First-principles data

r2SCAN+rVV10 predicts that trigonal Rh1 Sb3 Zn3 [P-31m, trigonal] has a volume of 21 Å³/atom. r2SCAN predicts that orthorhombic Be1 Mg1 O2 [Pmn21, orthorhombic] has a calculated band gap of 5.3 eV. PBEsol+DMFT at 600 K with a fixed double counting, paramagnetic predicts that cubic Fe3 Nb5 [Im-3m, cubic] (double counting: fixed, bands: pbesol, kelvin: 600) has a paramagnet's gap by DMFT of 0.0 eV, a mass enhancement by DMFT of 1.85, an electronic heat capacity coefficient γ by DMFT, per formula unit of 40.3 mJ/(mol K²), a paramagnet's largest lasting local moment along one axis by DMFT of 0.69 μB and a largest instantaneous local moment along one axis by DMFT of 1.86 μB. r2SCAN gives Zr2RuO6 [P21/c] a volume of 11 Å³/atom. r2SCAN+rVV10 gives monoclinic Cd1 H2 O4 Pb1 [P21/c, monoclinic] a net moment of 0.0 μB/atom. r2SCAN predicts that SrY2ZnO5 [P21/m] has a volume of 15 Å³/atom. r2SCAN predicts that tetragonal Ba1 Mn1 Sb2(001) surface [I4/mmm, tetragonal] has a work function of 4.7 eV. r2SCAN+rVV10 predicts that MgMn2Rh2P4 [P21/m] has an energy of formation of -0.6 eV/atom. r2SCAN predicts that tetragonal Fe1 Si1 Ta4 [P4/mcc, tetragonal] has a volume of 16 Å³/atom. r2SCAN predicts that Mn4Pt3Al4 [P4/mmm] has a density of 9.11 g/cm³, a cohesive energy of 4.76 eV/atom and a states at Fermi level of 0.38 per eV per atom. r2SCAN predicts that Hf5Ti2B2 [Pmma] has a volume of 17 Å³/atom. r2SCAN predicts that monoclinic V6 W1 Y1 [P21/m, monoclinic] has a volume of 17 Å³/atom. r2SCAN predicts that triclinic C1 Nb3 Ti2 [P-1, triclinic] has an energy above competing phases of 22 meV/atom and a states at Fermi level of 0.95 per eV per atom. r2SCAN gives Ti4In3B2 [C2/m] a volume of 16 Å³/atom. r2SCAN gives monoclinic Ba1 Co2 N3 Nb1 [P21/m, monoclinic] a largest atomic moment of 2.18 μB, a magnetisation of 0.28 T, a size of the spin polarisation at Fermi level of 49 % and a lead of parallel spins over the best other order of -26 meV per magnetic atom. r2SCAN+rVV10 predicts that hexagonal B1 C8 Rb1(10-10) surface [P-62m, hexagonal] has a surface energy of 2.7 J/m2. r2SCAN predicts that triclinic Ir2 O5 Sr1 [P-1, triclinic] has an energy of formation of -1.4 eV/atom. r2SCAN predicts that FeRuP [Pnma] has a net moment of 1.0 μB/atom. r2SCAN predicts that rhombohedral Ba1 Sn3 [R-3m, rhombohedral] (spin-restricted) has an energy of formation of -0.5 eV/atom. Measurements on Ba1 Sn3 (P63/mmc) find a formation enthalpy of -46.5 kcal/mol (298 K). r2SCAN+rVV10 predicts that Na4RuH6 [R-3c] (no spin) has a volume of 12 Å³/atom. r2SCAN+U+rVV10 predicts that tetragonal F7 Ta1 Ti1 [I4/mmm, tetragonal] has a largest atomic moment of 0.72 μB, a magnetisation of 0.00 T and a lead of parallel spins over the best other order of -1.2 meV per magnetic atom. r2SCAN+U gives Y2Cu2O5 [P21/m] a density of 5.14 g/cm³. r2SCAN predicts that cubic C1 Mn1 Tc3 [Pm-3m, cubic] has a density of 9.07 g/cm³, a cohesive energy of 5.85 eV/atom and a states at Fermi level of 0.667 per eV per atom. r2SCAN predicts that A15 Ta3Ge (spin-restricted) has an energy of formation of -0.2 eV/atom. r2SCAN predicts that NdCuMnTe3 [Cmcm] (remark: 4f moments left out) has a net moment of 0.0 μB/atom. HSE06 gives trigonal Co2 O6 Sc1 Y1 [P31m, trigonal] a calculated least direct gap of 1.92 eV. r2SCAN predicts that triclinic In2 Mo1 O3 [P-1, triclinic] (remark: the magnetic order is undecided) has a largest atomic moment of 0.12 μB, a magnetisation of 0.01 T, a size of the spin polarisation at Fermi level of 2 % and a lead of parallel spins over the best other order of 0.0 meV per magnetic atom. r2SCAN gives rhombohedral As2 Ba1 Ge6 In2(0001) surface [R-3m, rhombohedral] a surface energy of 0.9 J/m2. r2SCAN gives W5Si3-type V5Si3 a volume of 13 Å³/atom. Experiment gives it a volume of 13.21 Å³/atom (diffraction). r2SCAN gives triclinic Ga2 O1 [P-1, triclinic] a net moment of 0.0 μB/atom. r2SCAN+rVV10 gives rhombohedral Bi2 Cr1 S6 Sb1 [R-3m, rhombohedral] (remark: the magnetic order is undecided) a largest atomic moment of 2.91 μB, a magnetisation of 0.15 T, a size of the spin polarisation at Fermi level of 40 % and a lead of parallel spins over the best other order of 1 meV per magnetic atom. r2SCAN+rVV10 predicts that trigonal Mo1 S4 Sb1 [P3, trigonal] has a net moment of 0.0 μB/atom.